Simulation summary

crystal & space group & case & method & remark & highest Γ-point phonon frequency [cm-1] & lab value \\
\hline
CaMgVI$_{6}$ & P312 & (0001)-plane biaxial strain: +1% & r2SCAN+D3(BJ) & without LO-TO splitting & 223 & - \\
ordered LiTa$_{0.5}$Nb$_{0.5}$O$_{3}$ & Amm2 & (001)-plane biaxial strain: +1% & DFT-r2SCAN & without LO-TO splitting & 887 & - \\
LaAg$_{2}$Al$_{2}$ & I4/mmm & (110)-plane biaxial strain: +0.75% & DFT-PBEsol & without LO-TO splitting & 336 & - \\
monteponite (cadmium monoxide) & - & (001)-plane biaxial strain: +2.4%, cell clamped out of plane & DFT-PBEsol & without LO-TO splitting & 263 & unstrained CdO (rocksalt, Fm-3m): highest zone-centre phonon 262 cm⁻¹ (infrared measurements) \\